First-principles data

Compound	Space group	System	lab value	Theory	Remark	Result
Ga5AlPAs5	Pm	neutral Vac_As center (site 5 of 5), 24-atom cell	-	DFT (PBEsol)	doubtful	net spin magnetic moment per cell 0.225 μB; max. atomic spin moment ms 0.052 μB
zinc-blende CoN(110) surface	-	4.5 Å film	-	vdW-DF-cx	-	density of states within about 0.2 eV of the Fermi energy 0.700 states/eV per atom
Cs2HgGeCl6	Amm2	-	-	DFT (PBEsol)	-	density of states within about 0.4 eV of the Fermi energy 0.051 states/eV per atom
CaMnO3(100) surface	Pnma	10.6 Å film	-	DFT (PBEsol)	not the ground state	max. atomic spin moment ms 2.252 μB
Y3Au2(100) surface	P4/mbm	4.0 Å film	-	MACE-MPA-0 (machine-learned potential)	-	surface energy σ 1.03 J/m²
Ga2AlSb3	I-4m2	(100) surface, 6.6 Å film	-	r2SCAN meta-GGA	-	average nearest-neighbor distance 2.657 Å; film thickness (nucleus to nucleus) 4.890 Å; minimum atomic pair distance r_min 2.643 Å
Ca6Ge2SO	Fm-3m	-	-	DFT (PBE)	-	volume 24.8 Å³ per atom
Ga8PAs6Sb	Pmm2	neutral P_As center (site 3 of 3), 32-atom cell	-	DFT (PBEsol)	-	mean outward relaxation of the nearest neighbours around the defect -0.071 Å; largest displacement of a host atom 0.072 Å
2H-GaAs(10-10) surface	-	13.8 Å film	GaAs (F-43m): surface energy = 0.76 J/m² ((110) face, fracture surface energy)	DFT (PBEsol)	-	surface energy σ 0.58 J/m²
Ti2SnS3Se3	-	ultrathin sheet	-	r2SCAN meta-GGA	doubtful: the cell and its end members may not have kept one structure	mixing enthalpy ΔH_mix with respect to TiSSe and SnSSe in the same 2D structure 60.02 meV per atom
Ga2TeS	-	ultrathin sheet	-	r2SCAN+rVV10	doubtful	valence band maximum below the vacuum level 5.09 eV
beta-MoB	Cmcm	(001) surface, 7.7 Å film	-	DFT (PBE)	-	density of states within about 0.2 eV of the Fermi energy 0.675 states/eV per atom
WRuO4	P-421m	neutral O vacancy (next to 1 Ru and 2 W), 24-atom cell, from the pure elements	-	r2SCAN meta-GGA	-	defect formation enthalpy ΔHf 4.78 eV
GaAl3Sb4(11-20) surface	R3m	8.7 Å film	-	r2SCAN+D3(BJ)	doubtful: it includes the strain energy of another functional's geometry	surface energy σ 0.74 J/m²
GaAlP2(010) surface	Pmc21	6.7 Å film	-	revPBE+D3(BJ)	doubtful: it includes the strain energy of another functional's geometry	surface energy σ 1.20 J/m²
Ru2Br3I3	Amm2	-	-	PBE+D3(BJ)	-	cell parameter a 5.975 Å; lattice parameter b 11.50 Å; c-axis lattice parameter 6.684 Å
Al2AsP(11-20) surface	P3m1	5.9 Å film	-	LAK	-	valence band maximum below the vacuum level 5.85 eV
AlBN2	P-4m2	neutral Vac_Al center, under -1.2% of biaxial strain in the (001) plane, 64-atom cell	-	r2SCAN meta-GGA	-	calculated maximum bandgap in the neighbourhood of the Fermi energy 2.760 eV; calculated HOMO-LUMO gap 0.000 eV
Bi2Te2S	R-3m	ultrathin sheet, 3 layers	bulk Bi2Te2S (R-3m): band gap = 0.22 eV (polycrystal, from the Seebeck coefficient against temperature)	HSE06@PBE	-	calculated VBM–CBM gap 0.69 eV
hexagonal GeSb2Te4	R-3m	ultrathin sheet, 2 layers	-	DFT-LDA	-	calculated direct band gap 0.345 eV
CoPdNi	-	(11-20) film, about 8 Å thick, with Fe for the outermost Pd	-	DFT (PBEsol)	-	density of states within about 0.2 eV of the Fermi energy 1.164 states/eV per atom; spin polarization ratio near the Fermi energy -76.70 %; max. atomic spin moment ms 3.084 μB
antifluorite Li2S	-	neutral H_i center, 48-atom cell, S-rich	-	r2SCAN meta-GGA	-	defect formation enthalpy ΔHf 2.12 eV
SnGeSi	C2/m	(100) surface, 12.4 Å film, hydrogen-capped	-	DFT-LDA	-	CBM depth below vacuum 4.16 eV
AlN	Fm-3m	Mg substituting for Al, 1 in 16	-	PET-MAD-S 1.6 (machine-learned potential)	-	substitution energy 1.59 eV